formula & space group & theory & result & measured \\
\hline
triclinic C$_{3}$HS$_{5}$Br & P1, no. 1 & HSE & calculated direct band gap 1.91 eV & - \\
Cd(OH)2 & Pmn21 & r²SCAN & calculated direct band gap 2.35 eV & - \\
kiddcreekite (Cu$_{6}$SnWS$_{8}$) & - & HSE & calculated direct band gap 2.44 eV & - \\
Rb2AgVSe4 & Fddd & HSE & calculated direct band gap 2.10 eV & - \\
half-Heusler TaFeSb & F-43m & HSE & calculated direct band gap 2.42 eV & - \\
Ba2Cd2P2Te & R-3m & HSE & calculated direct band gap 1.37 eV & - \\
monoclinic Ca$_{2}$CdCl$_{6}$ & C2/c, no. 15 & HSE & calculated direct band gap 5.39 eV & - \\
B1 C2 Cl1 Sr1 & #40 & HSE & calculated direct band gap 0.67 eV & - \\
trigonal BaHgO$_{2}$ & P$\bar{3}$1m, no. 162 & r²SCANh & calculated direct band gap 3.31 eV; ρ$_{calc}$ 7.18 g/cm³; E$_{hull}$ (compound itself excluded from the hull) 65 meV per atom & - \\
Zn4CoO5 & P3m1 & r²SCAN+U & calculated direct band gap 1.12 eV & Zn0.8Co0.2O (alloy, wurtzite, P63mc): band gap = 3.17 eV (nanostructure, UV-Vis absorption) \\
monoclinic NiSbP & Cc, no. 9 & HSE & calculated direct band gap 1.24 eV & - \\
tetragonal CdGaAlS$_{4}$ & I$\bar{4}$, no. 82 & HSEsol & calculated direct band gap 3.21 eV; ρ$_{calc}$ 3.65 g/cm³ & - \\
Cs2RbYF6 & Fm-3m & r²SCAN & calculated direct band gap 7.23 eV & - \\
rhombohedral RbHgI$_{3}$ & R$\bar{3}$, no. 148 & r²SCAN & calculated direct band gap 1.95 eV & - \\
triclinic NbSeBr & P$\bar{1}$, no. 2 & HSE & calculated direct band gap 0.78 eV & - \\
tetragonal UNpF$_{9}$ & P422, no. 89 & r²SCAN & calculated direct band gap 0.78 eV & - \\
cryolite-type sodium hexafluoromanganate(III) & - & r²SCAN+U & calculated direct band gap 1.78 eV & - \\
RbAuO & I4/mmm & GGA-PBE & calculated direct band gap 1.47 eV & - \\
cubic K$_{2}$CuRhBr$_{6}$ & Fm$\bar{3}$m, no. 225 & HSE & calculated direct band gap 1.47 eV & - \\
tetragonal calcium fluoroberyllate & I4$_{1}$/a, no. 88 & GGA-PBE & calculated direct band gap 7.92 eV & - \\
trigonal silver ferricyanide & P$\bar{3}$1m, no. 162 & r²SCAN & calculated direct band gap 0.77 eV & - \\
orthorhombic strontium lutetium oxide & Cmcm, no. 63 & r²SCANh & calculated direct band gap 4.53 eV; ρ$_{calc}$ 8.47 g/cm³ & - \\
double perovskite Ba$_{2}$EuBiO$_{6}$ & C2/m, no. 12 & r²SCAN & calculated direct band gap 0.61 eV & - \\
rhombohedral CoAlH$_{6}$ & R$\bar{3}$, no. 148 & r²SCAN & calculated direct band gap 1.69 eV & - \\